Calculated properties

tetragonal ordered Mg0.8Zn0.2O [I4/m, No. 87], +1.5% biaxial strain in the (100) plane, other dimensions held by DD-PBE0 → calculated minimum direct band gap 6.409 eV
hexagonal Ca4ClIN2 [P-6m2, No. 187] by LDA → lowest optical phonon frequency at Γ (imaginary shown as negative) 69.29 cm-1
tetragonal Pd2TaTi [P4mm, No. 99] by PBEsol → average volume per atom 16 Å³/atom
rhombohedral Al4AsPSb2 [R3m, No. 160] by SCAN0 → calculated band gap Eg 2.0 eV
D022 tantalum trialuminide by LDA → D(E) averaged from about 0.4 eV below to about 0.4 eV above EF 0.191 states/eV per atom
monoclinic CClO2Pb [C2/m, No. 12] by SOGGA → average high-frequency dielectric constant 4.665, mean long-wavelength refractive index 2.160
rhombohedral YbOCl (ytterbium oxychloride) [R-3m, No. 166], at 4 GPa by r²SCAN+D3(BJ) → lattice constant a 3.673 Å, c-axis length 26.23 Å, mass per unit volume 7.297 g cm⁻³, average nearest-neighbour interatomic distance 2.369 Å, shortest Cl nearest-neighbour distance 2.712 Å, maximum distance from Cl to its first-shell neighbors 2.712 Å [lab value: YbOCl (SmSI type, R-3m) at ambient pressure: a = 3.726 Å]
tetragonal I3Li2Tl [P-4m2, No. 115], at 4 GPa by SCAN → average volume per atom 30 Å³/atom
monoclinic O5Pb2W [C2/c, No. 15] by HSE12 → average volume per atom 15 Å³/atom
trigonal I3K2Rb [P-3m1, No. 164] by SevenNet-l3i5+D3(BJ) (machine-learned potential) (remark: without LO-TO splitting) → maximum zone-center phonon frequency (no LO-TO splitting) 126 cm-1
RhPd3Zn4 [P4/mmm] by LDA → D(E) averaged from about 0.2 eV below to about 0.2 eV above EF 0.225 states/eV per atom
monoclinic Au2Rb2Se4Th [C2/m, No. 12], on the lattice of Rb2ThAu2Te4 by PBEsol (remark: doubtful) → static dielectric constant 14
tetragonal NiTi3 [P4/mmm, No. 123] by HSE06 → lowest optical phonon frequency at Γ (imaginary shown as negative) 147.7 cm-1
rhombohedral MgNaP [R-3m, No. 166] by r²SCAN → E_f -0.8 eV atom⁻¹
orthorhombic Cu2HgSe2SnTe2 [Fmm2, No. 42], +1% uniaxial strain along [010] by HSE06 → average volume per atom 28 Å³/atom
cubic BeO2 (beryllium peroxide) [Pa-3, No. 205] by SevenNet-0 (machine-learned potential) → elastic modulus C11 171.4 GPa, elastic modulus C12 186.2 GPa, elastic modulus C44 60.80 GPa
trigonal BaSb2Sr2 [P-3m1, No. 164] by LDA → average volume per atom 38 Å³/atom
rhombohedral GaS (gallium(II) sulfide) [R-3m, No. 166] by PBEsol+D3(BJ) (remark: without LO-TO splitting) → maximum zone-center phonon frequency (no LO-TO splitting) 378 cm-1 [lab value: GaS (3R rhombohedral R-3m): highest zone-centre phonon = 362 cm⁻¹ (film, Raman)]
Rb4Sn3GeSb2Bi2 [Cm] by r²SCAN (remark: doubtful: the gap is so narrow that the bands may be inverted) → electron band mass 0.43 m_0
tetragonal B2NiTi2 [P4/mbm, No. 127] by HSE06 (remark: doubtful: it includes the strain energy of another functional's geometry) → E_f -0.8 eV atom⁻¹
orthorhombic La2PtZn [Amm2, No. 38] by r²SCAN+SOC → average volume per atom 26 Å³/atom
orthorhombic Ag2HfSe3 [Imm2, No. 44] by r²SCAN → mass per unit volume 6.348 g cm⁻³, average nearest-neighbour interatomic distance 2.544 Å, lattice constant a 4.330 Å, unit-cell parameter b 12.43 Å, c-axis length 6.134 Å, mean distance d_avg of the 4 nearest atoms from the Hf site 2.531 Å
cubic Cs2F6MnV [Fm-3m, No. 225] by HLE16 → max. atomic spin moment ms 4.742 μ_B
trigonal Nb3VW2 [P3m1, No. 156] by RPA@r²SCAN → formation energy referenced to the P-3m1 phases of V2W and Nb2W 28.35 meV atom⁻¹